First-principles data

Hf2Ni3CuGa2 (P3m1, #156), +1.5% strain applied along the [0001] axis; PBEsol; average volume per atom 14 Å^3/atom
A15 V3Ge; PET-OMat-S (machine-learned potential); average volume per atom 14 Å^3/atom; vs experimental value: volume 13.55 Å³/atom (diffraction)
HfTiS2Se2 (P-3m1, #164), -1% (0001) biaxial strain; r²SCAN+D3(BJ); average volume per atom 22 Å^3/atom
PdNi2AuIn6 (Pm); r2SCAN; average volume per atom 19 Å^3/atom
Rb2GeH5F (I4mm, #107); r2SCAN; average volume per atom 16 Å^3/atom
C40 TaSi2 (P6422, #181); MACE-MPA-0 (machine-learned potential); average volume per atom 14 Å^3/atom; vs experimental value: volume 14.47 Å³/atom (diffraction)
Sr2HgGe (P4/mmm, #123), ordered, space group P4/mmm, 67% unlike pairs; LDA; average volume per atom 27 Å^3/atom
TaRh5 (Cmmm, #65); r2SCAN; average volume per atom 14 Å^3/atom